First-principles data

Calculations on O7Si2V2 (Fd-3m, #227) with hybrid DFT (HSE06) (remark: the magnetic order is undecided) yield a magnetic moment per atom of 0.36 Bohr magnetons per atom.
With DFT (r2SCAN), we obtain for Pb3SnZr5 (P63/mcm, #193) a phonon-limited resistivity at 300 K along the most conductive direction (r2SCAN) of 30.01 μΩ-cm.
Calculations on Pd7Ga (Fm-3m) with DFT (r2SCAN) yield a bulk modulus K of 183 GPa.
With DFT (r2SCAN), we obtain for KLiTe (P4/nmm, #129) a highest zone-centre vibrational wavenumber excluding the longitudinal-optical (LO) shift of 332 cm-1, a scattering efficiency S of the strongest band at Raman shifts from 700 to 1400 cm⁻¹ of 0.0 10⁻⁹ per cm and steradian and a total Raman efficiency S_tot in the 700–1400 cm⁻¹ window without LO lines of 0.0 10⁻⁹ per cm and steradian.
Calculations on Ge2O7Sr3 (I4/mmm, #139) with r²SCAN+rVV10 yield a V/N of 12.0 Å³ per atom.
With HISS, we obtain for Al2Ca2O9Sn2 (Pbcn, #60) a theoretical bandgap energy E_g from HISS of 5.88 eV and an offset of the lowest direct gap above the band gap calculated with HISS of 0.00 eV.
With HSEsol, we obtain for zinc-blende BeTe a theoretical direct gap E_g^dir of 4.45 eV, a calculated density of 5.17 g/cm3 and a decomposition energy (negative if stable) of -501 meV atom⁻¹. As measured, it has a smallest direct gap of 4.1 eV (298 K) and a density of 5.09 g/cm³ (zincblende, calculated density).
Calculations on D019 Ir3Mo with DFT (r2SCAN) yield a shear modulus of elasticity of 205 GPa and an elastic modulus (E) of 518 GPa.
Calculations on Ge2N3Na (Cmc21, #36) with an optimally tuned hybrid with spin-orbit coupling yield a theoretical bandgap of 4.58 eV.
With DFT (r2SCAN), we obtain for AlO3V (R-3, #148) a calculated density of 4.51 g/cm3, a decomposition energy (negative if stable) of 33 meV atom⁻¹ and an atomisation energy per atom of 6.31 eV per atom.
With r²SCAN+rVV10, we obtain for Ag2BeS4Sn (I-4, #82) a bulk modulus K of 69 GPa.
Calculations on O6SrV2 (Pnma, #62) with derived from AMSET without the carriers' screening of phonons (r²SCAN's bands fitted to HSE06's, with spin-orbit coupling), and from the phonons' Boltzmann equation (r²SCAN) yield a peak n-type ZT at 900 K with the lattice thermal conductivity scaled from 300 K of 0.106.
Calculations on Rb3In2Sb2 (Immm) (wavelength: 555, thickness: 200) with DFT-PBEsol yield a minimum plasma energy over polarizations of 0.45 eV, a ratio of the second-largest to the largest principal plasma energy of 0.98, a spectral reflectance at 555 nm of 32 %, a plasmonic figure of merit −ε′/ε″ at 555 nm of 0.00, a L* of 64.7 and a CIE a* of 0.00.
Calculations on BSb3Ti5 (P63/mcm, #193) with derived from Eliashberg theory (on r²SCAN's linear response, with PBEsol's spin-orbit correction) yield a clean-limit depairing current density of 0.00 MA/cm².
With strained cells' stresses (r²SCAN+rVV10), we obtain for GeTe4Ti (Cmc21, #36) an input longitudinal modulus for the AMSET calculation of 57 GPa.
Calculations on a (103) slab of LaMn2Si2 (I4/mmm, #139) with DFT (r2SCAN) yield a surface energy γ of 1.17 J/m².
With Boltzmann equation in the hybrid HSE06, we obtain for Ag2CdSSe3Sn (Pc, #7) (temperature: 300) a direction-averaged lattice thermal conductivity κ_lat at 300 K from the HSE06 phonon BTE of 1.01 W/mK, a min. principal κ_L (300 K, BTE, HSE06) of 0.94 W/mK, a max/min LTC anisotropy at 300 K (DFT-HSE06 + BTE) of 1.18, a mean relative phonon linewidth at 300 K (BTE, HSE06) of 5.82 % and a proportion of lattice thermal conductivity due to interband phonon tunnelling at 300 K (Boltzmann transport, HSE06) of 10.48 %.
Calculations on Bi2Cs5Sb2 (C2/m, #12) with r²SCAN+rVV10 yield an enthalpy of formation of -0.58 eV per atom.
Calculations on AgMg2InTe4 (I-42m) with Boltzmann equation in r²SCAN+rVV10 yield a proportion of κ_lat due to interband phonon tunnelling at 300 K (r2SCAN with vdW interactions) of 2.87 %, a r2SCAN Boltzmann-transport lattice thermal conductivity anisotropy (highest/lowest direction) at 300 K of 1.07, a worst-direction phonon thermal conductivity k_ph at 300 K (Boltzmann transport, r2SCAN) of 2.37 W/mK, a mean phonon Γ/ω (r2SCAN+vdW, 300 K) of 1.7 % and a κ_l,avg (300 K, phonon BTE, r2SCAN) of 2.47 W/mK.
With r²SCAN+U, with HSE06's ε∞, we obtain for Cu2NiO5Si (C2/m, #12) a highest Γ-point phonon frequency including LO–TO splitting of 1017 cm-1.
Calculations on AsSbSe3 (P21/c, #14) with r²SCANh yield a theoretical bandgap of 2.21 eV.
Calculations on Ca2HgS4Zn (I-42m, #121) with r²SCAN+rVV10 with independent particles and HSE06's gap yield a polarization anisotropy of the absorption onset of 0.01 eV, an electronic contribution to the relative permittivity at the independent-particle level of 4.90, a maximum theoretical power conversion efficiency (PCE) of a solar absorber layer 500 nm thick of 7.8 % and an α at λ = 589 nm of 0.00 per μm.
Calculations on CaAg2(CO3)2 (P-1) (compare: mixture) with BEEF-vdW (remark: relaxed again to a volume 10% larger than its try's) yield a BEEF-vdW formation energy of -1.459 eV per atom, a standard deviation σ_BEEF of the formation energy E_f of 0.147 eV per atom, a spread in the energy relative to the mixture of competing phases of 9 meV atom⁻¹ and an ensemble probability of stability against decomposition into its competing phases of 4 %.
Calculations on As2Li4O8Zn (P21/c, #14) with Boltzmann equation in r²SCAN+U yield an off-diagonal share of the phonon thermal conductivity at 300 K in an r2SCAN+U BTE calculation of 7.00 % and a mean phonon Γ/ω (r2SCAN+U, 300 K) of 1.8 %.
Calculations on N3O2Zr8 (C2/m, #12) with DFT (r2SCAN) yield an unscreened plasma frequency ω_p from the r²SCAN functional of 2.74 eV, a 300 K resistivity of 8-nm-wide square nanowires calculated with the r²SCAN functional of 75.4 μΩ-cm, a ρ_ph(77 K) from Ziman's formula with r2SCAN of 8.44 μΩ-cm, a Drude momentum relaxation time at T = 300 K calculated with r²SCAN of 8.1 fs, a temperature coefficient of the phonon-limited resistivity at 300 K in r2SCAN of 0.408 % per K and a resistivity anisotropy ρ_max/ρ_min (r2SCAN) of 1.88.
Calculations on GaGeHf4 (P4/mcc, #124) (spin-orbit: if heavy) with the Boltzmann equation for a metal (r²SCAN, scaled by Ziman's formula, with PBEsol's spin-orbit correction) yield a r2SCAN Ziman electron-phonon resistivity at 77 K, SOC-corrected where applicable of 5.84 μΩ-cm.
Calculations on GeO2 (P42/mnm) (temperature: 300, grain: 20) with Boltzmann equation in PET-MAD, on a structure that the potential relaxed and DFT didn't yield a direction-averaged lattice thermal conductivity at 300 K from the phonon BTE with a machine-learning interatomic potential of 44.18 W/mK, a largest principal value of the lattice thermal conductivity tensor at 300 K (machine learning interatomic potential, phonon BTE) of 58.27 W/mK, a smallest eigenvalue of κ_lat (ML potential, phonon BTE, T = 300 K) of 37.14 W/mK, a ratio of largest to smallest principal lattice thermal conductivity at 300 K from the phonon Boltzmann equation with a machine-learnt potential of 1.57, an isotopically pure mean κ_L at 300 K (MLIP, BTE) of 46.61 W/mK and an avg. phonon linewidth/frequency (300 K, BTE, ML potential) of 0.87 %. Experiment gives GeO2 (P42/mnm) a thermal conductivity of 52.9 W/(m K) (film, 1100 nm, along c, 300 K, time-domain thermoreflectance).
With r²SCAN+U, we obtain for CuMg2O8V2 (P21/c, #14) (remark: the magnetic order is undecided) a largest site-resolved magnetic moment of 0.71 μB, a volume magnetization μ_0M of 0.08 T and a magnetic energy difference ΔE = E_other − E_FM (lowest-energy other order) of 0.0 meV per magnetic atom.
With r²SCAN+rVV10, we obtain for CdGeIn2N4 (I-42m, #121) an enthalpy of formation of -0.14 eV per atom.
With revTPSS, we obtain for Sr2Au3Zn2 (Cmcm) a V/N of 22.7 Å³ per atom.
With r²SCAN+rVV10, we obtain for InNaTe4Zn2 (I-4, #82) an enthalpy of formation of -0.57 eV per atom.
With r²SCAN+rVV10, we obtain for La3HgO (Pm-3m) a V/N of 25.5 Å³ per atom.